Computed values

compound, symmetry, case, theory, remark, result, expt.
rhombohedral bismuth selenide, No. 166, "two-dimensional crystal, 3 monolayers", HSE03, -, CBM depth below vacuum 5.09 eV, -
GeSb2STe3, -, two-dimensional crystal, PBE, doubtful, CBM depth below vacuum 4.63 eV, -
WMoO4(010), No. 65, t_film = 7.0 Å, PBEsol, -, work function Φ 5.46 eV, -
bismuth telluride, No. 166, -, r2SCAN+D4, -, atomic volume 35.3 Å3/atom, volume = 33.95 Å³/atom (diffraction)
ScSb3Se2Te4, No. 6, "two-dimensional crystal, 1L nanosheet", PET-MAD-S 1.6+D3(BJ) (machine-learned potential), -, cleavage energy 0.35 J m⁻², -
Cr3CoS4Br4, -, two-dimensional crystal, PBE, -, maximum local spin moment 2.682 μB; enthalpy of mixing from the two-dimensional end members CrSBr and CoSBr of the same structure type 25.72 meV/atom, -
B1 silver chloride, -, "neutral Ag vacancy, Cl-rich limit, 32-atom supercell", SevenNet-0 (machine-learned potential), -, formation energy -1.16 eV, -
HfGeN2O, No. 9, -, PBE, -, lattice parameter along the a axis 10.27 Å; unit-cell edge length b 6.230 Å; c-axis length 5.461 Å; mass density 5.610 g/cm^3; average distance from each atom to its closest neighbor 1.841 Å; conventional unit cell angle β 90.34 degrees, -
TaNbP2, No. 44, "Ge substituting for P (site 3 of 6), 8.33% Ge doping", PBE, -, calculated ε(lowest unoccupied) − ε(highest occupied) 0.000 eV, -
Pt3TeSSe4, No. 8, "neutral Pt vacancy (next to 1 S, 3 Se and 2 Te), supercell size: 27 atoms, reference: pure elements", PET-OMat-S (machine-learned potential), doubtful: it includes the strain energy of another functional's geometry, formation energy 1.81 eV, -
MgCd2ZnTe4, No. 8, -, revPBE+D3(BJ), -, CBM effective mass 0.10 m_e, -
B1 lanthanum monoselenide, -, -, PBE, -, lattice parameter along the a axis 6.106 Å, a = 6.048 Å (diffraction)